At the DFT-LDA level, an atomically thin sheet of ZrSSe (strained +3% along both in-plane axes) shows an orientationally averaged effective hole mass (harmonic average) of 0.197 m_e, an E(ε) − E(0) of 19.43 meV atom⁻¹ and an average in-plane stress (tensile positive) of 2.509 N/m.

According to GW (G₀W₀@LDA), rutile titanium dioxide (+2.4% (100) biaxial strain) has a calculated minimum direct energy gap of 3.256 eV. Measurements on unstrained TiO2 (rutile, P42/mnm) find a smallest direct gap of 3.2 eV.

At the CHGNet 0.3.0 (machine-learned potential) level, rhombohedral BiMn₂InO₆ (R3) shows a lowest Γ-point phonon frequency excluding acoustic modes (imaginary reported as negative) of 91.40 cm⁻¹.

According to DFT (PBE), cubic silver selenide (Pn3̄m) has a Poisson's ratio from the Hill-averaged bulk and shear moduli of 0.489, a longitudinal sound velocity v_l (polycrystalline) of 2.637 km/s, a transverse elastic wave velocity in the polycrystal of 0.387 km/s and a θ_D from the mean sound velocity of 41.61 K. In experiments on Ag2Se (P212121), the Debye temperature is 141 K (298 K).

At the PET-OMAD-S (machine-learned potential) level, orthorhombic TiNbGe₂Si₂ (F222) shows a volume per atom of 14.9 Å3/atom.

According to DFT (PBEsol), CsRbBi2F8 (P2/m) (+1% biaxial strain in the (010) plane) has an a of 7.316 angstrom, a lattice constant b of 4.138 angstrom, a length of lattice vector c of 7.955 angstrom, a mass density of 5.712 g/cm3, a mean nearest-neighbor separation of 2.407 angstrom and a smallest first-neighbour distance of fluorine of 2.236 angstrom.

At the PBE+D3(BJ) level, MoSeTe (P-6m2) (+1.5% uniaxial strain along [1-100]) shows an E(ε) − E(0) of 2.105 meV atom⁻¹ and a uniaxial stress (+ tensile, − compressive) of 2.176 GPa.

According to DFT (PBE), In4As3P (P-43m) (+2.4% biaxial strain in the (001) plane) has an E(ε) − E(0) of 6.634 meV atom⁻¹ and a mean biaxial stress (tension positive) of 1.563 GPa.

At the PW91 level, Cu3Au-type ZrIr₃ (-0.5% (001) biaxial strain) shows a mean density of states in a window of roughly ±0.2 eV centred on E_F of 0.702 states/eV per atom and an average v_F of 5.066 10⁵ m/s.

According to AM05, body-centered cubic sodium has a volume per atom of 37.2 Å3/atom. Experimentally, Na (Im-3m) has a volume of 37.71 Å³/atom (5 K, diffraction).

At the MACE-MPA-0+D3(BJ) (machine-learned potential) level, monoclinic Cu₂InScO₄ (P2/m) shows an E_f of -1.87 eV atom⁻¹.

According to WC, rhombohedral Co₃PdSi₄ (R3) has a mean density of states in a window of roughly ±0.2 eV centred on E_F of 0.424 states/eV per atom.

At the DFT (PBE) level, trigonal ordered W₀.₅Mo₀.₅N (P3m1) (-2.4% (0001) biaxial strain, out-of-plane dimension fixed) shows a mean density of states in a window of roughly ±0.2 eV centred on E_F of 0.338 states/eV per atom, an E(ε) − E(0) of 34.69 meV atom⁻¹ and a mean biaxial stress (tension positive) of -23.11 GPa.

According to MS2, cubic LiPt₇ (Fm3̄m) has a mean density of states in a window of roughly ±0.2 eV centred on E_F of 1.054 states/eV per atom.

At the HSE06@PBE level, MgZnSiGeO6 (R3) (+1% uniaxial strain along [0001]) shows a calculated E_g of 5.15 eV.

At the MEAM (force field) level, rock-salt titanium nitride (Fm3̄m) (-1.5% axial strain in the [001] direction) shows a volume per atom of 9.4 Å3/atom. Experimentally, unstrained TiN (Fm-3m) has a volume of 9.51 Å³/atom (diffraction).

At the DFT (PBE) level, tetragonal La₂PbS₄ (I4̄2d) (+3% axial strain in the [110] direction) shows a mean ε_trans of -1.016 %.

At the r2SCAN meta-GGA level, cubic Tl₂DyCuCl₆ (Fm3̄m) (using the Cs₂DyCuCl₆ cell parameters) shows a calculated E_g of 0.00 eV.

At the DFT (PBEsol) level, cubic CuInCr₄S₈ (F4̄3m) shows a net magnetic moment μ of 0.86 μB/atom.

According to DFT (PBE), tetragonal RuPtPd₄Si₆ (I4̄2m) has a calculated E_g of 0.00 eV.

At the DFT (PBE) level, PdHgPb4 (I422) shows a mean density of states in a window of roughly ±0.2 eV centred on E_F of 0.415 states/eV per atom.

According to PET-OMat-S (machine-learned potential), monoclinic ordered Cd₀.₅Hg₀.₂₅Zn₀.₂₅S (Cm) has an E_f of -0.47 eV atom⁻¹.

At the PBE+D3(BJ) level, trigonal TiPtS₂Se₂ (P3m1) (using the SnPtS₂Se₂ cell parameters) shows a mean nearest-neighbor separation of 2.488 angstrom and a mean distance d_avg of the 6 nearest atoms from the Ti site of 2.544 angstrom.

At the GFN1-xTB (tight binding) level, rhombohedral bismuth telluride (R3̄m) shows a volume per atom of 30.2 Å3/atom. Measurements on it find a volume of 33.87 Å³/atom (diffraction).

According to PET-MAD-S 1.6 (machine-learned potential), rhombohedral ordered CdS₀.₄Se₀.₂Te₀.₄ (R3m) (-2.25% axial strain in the [0001] direction) has a lowest Γ-point phonon frequency excluding acoustic modes (imaginary reported as negative) of 14.88 cm⁻¹.

At the BLYP level, trigonal CdSiCS (P3m1) shows a mean density of states in a window of roughly ±0.2 eV centred on E_F of 0.426 states/eV per atom and an average v_F of 2.837 10⁵ m/s.

At the MACE-MPA-0 (machine-learned potential) level, IrCu6Al (R-3m) (-1% biaxial strain in the (0001) plane) shows a volume per atom of 12.5 Å3/atom.

At the DFT (PBEsol) level, MgAl3 (Cmmm) shows a maximum first-shell bond length around magnesium of 2.955 angstrom.

According to HSE06@PBE, monoclinic Ge₂Bi₂SeTe₄ (Cm) (+3% (001) biaxial strain, out-of-plane dimension fixed) (remark: doubtful: the k-points may have missed a band edge, or a crossing of bands) has a calculated E_g of 0.51 eV.

At the DFT (PBEsol) level, tetragonal GeSc₂Se₂Te₂ (I4̄m2) (+0.75% (001) biaxial strain) shows an a of 5.640 angstrom, a length of lattice vector c of 11.42 angstrom, a mass density of 5.264 g/cm3, a mean nearest-neighbor separation of 2.779 angstrom, a smallest first-neighbour distance of scandium of 2.726 angstrom and a maximum first-shell bond length around scandium of 2.823 angstrom.

According to CHGNet 0.3.0 (machine-learned potential), rhombohedral Co₃NiSi₄ (R3) (+1.5% (0001) biaxial strain) has a volume per atom of 11.2 Å3/atom.

At the EAM (force field) level, trigonal Co₆Ag (P3̄m1) shows a volume per atom of 12.1 Å3/atom.